DFT results

We ran DFT-HSE06 on As substituting for Si (site 5 of 5) in CoPtNi2Si5 (P3m1) (1 in 20) and found that its density of states within about 0.4 eV of the Fermi level is 0.268 states/eV per atom.

When lead substituting for bismuth (Pb_Bi) in AuBi₂Pd₃Sb₆ (R3̄) (1 in 8) is calculated with HISS, the density of states within about 0.4 eV of the Fermi level is 0.333 states/eV per atom.

We ran DFT (LDA) on the (110) face of AgCaSr (C2/m) (16.1 Å film) and found that its work function is 1.64 eV.

In experiments on Cu2O (Pn-3m), the electron affinity is 3.1 eV (approximate value). When the (311) face of cuprite Cu₂O (5.1 Å film) is calculated with vdW-DF, the electron affinity is 4.48 eV.

We ran DFT-r2SCAN on a neutral O interstitial in In6GaSb7 (P1) (28-atom cell) and found that its calculated widest gap near the Fermi level is 0.201 eV and its calculated gap between filled and empty levels is 0.201 eV.

When the (001) face of CoCr₂ (I4/mmm) (11.1 Å film) is calculated with HSE12, the density of states within about 0.2 eV of the Fermi level is 0.341 states/eV per atom.

When gold substituting for cadmium (Au_Cd) (next to 3 O) in Cd₃O₂S (Cc) (1 in 18) is calculated with GW (G0W0 from r2SCAN) (remark: doubtful: the k-mesh, or the interpolation on it, may be too coarse), the calculated widest gap near the Fermi level is 0.537 eV and the calculated gap between filled and empty levels is 0.537 eV.

We ran DFT-r2SCAN on FeMn₈RuTi₁₀ (I4/mmm) (remark: doubtful) and found that its volume is 13.7 Å³/atom.

We ran DFT (LDA) on indium substituting for zinc (In_Zn) in KSbZn (P6̄m2) (1 in 8) (remark: doubtful) and found that its net spin moment of the cell is 0.089 μB and its largest spin moment on one atom is 0.005 μB.

We ran SevenNet-l3i5 (machine-learned potential) on Al₅Co₂Cu₅ (P3m1) and found that its formation energy is -0.11 eV/atom.

We ran DFT-PBEsol on a neutral Pt-on-Mo antisite (site 1 of 4) in W2Mo7Pt3 (Pm) (24-atom cell, from the pure elements) and found that its formation energy is -0.78 eV.

When the (110) face of Br₆Tl₂Zr (C2/m) (11.9 Å film) is calculated with DFT (LDA) (remark: doubtful: the cells may differ in a second way, such as a distortion that only some of them made, so their differences needn't come from the stated change), the surface energy is 0.09 J/m2.

When the (112̄0) face of CoF₆Os (R3̄) (5.2 Å film) is calculated with DFT-PBEsol, the work function is 6.67 eV.

When the (110) face of post-perovskite GeMgO₃ (Cmcm) (10.8 Å film) is calculated with DFT (LDA), the electron affinity is 4.32 eV.

We ran DFT-HSE06 on the (001) face of rocksalt BrK (16.4 Å film) and found that its mean distance to the nearest neighbour is 3.318 Å, its distance between the film's outermost nuclei is 13.39 Å and its shortest distance between two atoms is 3.295 Å.

When Si substituting for As in Ca3AsP2 (P-62m) (1 in 6) is calculated with DFT-HSE06, the calculated widest gap near the Fermi level is 0.494 eV and the calculated gap between filled and empty levels is 0.000 eV.

When the (11-20) surface of Y2AsSb (P63/mmc) (4.2 Å film) is calculated with HSEsol, the calculated smallest direct gap is 1.445 eV.

When neutral antisite zirconium on the tungsten sublattice (Zr_W) in C₄MoWZr₂ (P2/m) (32-atom cell) is calculated with DFT-r2SCAN, the density of states within about 0.4 eV of the Fermi level is 0.314 states/eV per atom.

When the (001) surface of Ca3InGa (Cmcm) (10.5 Å film) is calculated with DFT-HSE06, the calculated band gap is 0.00 eV.

We ran HSEsol on the (001) surface of Sr5Se4Te (I4/m) (12.6 Å film) and found that its calculated smallest direct gap is 2.927 eV.

We ran DFT-HSE06 on the (010) face of K₂PbSe₄Sn₂ (C2/m) (6.2 Å film) and found that its calculated smallest direct gap is 1.681 eV.

We ran MACE-MPA-0 (machine-learned potential) on the (100) face of Ag₂Co₃Cu₂ (I4mm) (4.0 Å film) and found that its surface energy is 1.51 J/m2.

We ran PET-MAD-S 1.6 (machine-learned potential) on GeNSc₄Sn (Cmcm) and found that its bulk modulus is 90 GPa.

We ran DFT-HSE06 on AsCdCs (P4/nmm) and found that its formation energy is -0.49 eV/atom.

When the (001) surface of IrSbTe (P213) (12.8 Å film) is calculated with N12-SX (remark: doubtful: it includes the strain energy of another functional's geometry), the surface energy is 1.23 J/m2.

In the lab, undoped FO3ScSr2 (K2MgF4-type layered perovskite, I4/mmm) shows a band gap of 5.38 eV (powder, diffuse reflectance spectroscopy). When a neutral vacancy on the strontium sublattice (V_Sr) (5-fold site) in FO₃ScSr₂ (P4/nmm) (28-atom cell) is calculated with DFT-PBEsol (remark: doubtful: the moment doesn't fit the electron count, so bands are partly filled on this k-mesh), the calculated widest gap near the Fermi level is 3.738 eV and the calculated gap between filled and empty levels is 0.000 eV.

When Pb₅S₃SeSnTe₂ (Cm) is calculated with DFT-r2SCAN, the volume is 29.7 Å³/atom.

When B₄LaLuRh₅ (Fmm2) is calculated with DFT (LDA) (remark: doubtful: it includes the strain energy of another functional's geometry), the energy of mixing from La2Rh5B4 and Lu2Rh5B4 in the Fmmm structure is 16.47 meV/atom.

When Pb substituting for Bi in Ca2BiSbO6 (R3) (1 in 4) is calculated with DFT-PBEsol, the substitution energy is 1.00 eV.

When a (101) film of O₂Sb₃Sr₆ (about 15 Å thick (on the ordered crystal's own axes), with S for the outermost O) is calculated with DFT-r2SCAN, the density of states within about 0.2 eV of the Fermi level is 0.571 states/eV per atom.

In experiments on AlN (P63mc), the volume is 10.43 Å³/atom (diffraction). We ran PET-OMAD-S (machine-learned potential) on AlN and found that its volume is 10.5 Å³/atom.

We ran optB88-vdW on manganese substituting for silicon (Mn_Si) (site 1 of 2) in Fe2P-type Pd₂Si (16.7% Mn) and found that its density of states within about 0.4 eV of the Fermi level is 0.342 states/eV per atom, its spin polarisation near the Fermi level is 6.57 %, its net spin moment of the cell is 4.674 μB and its largest spin moment on one atom is 4.116 μB.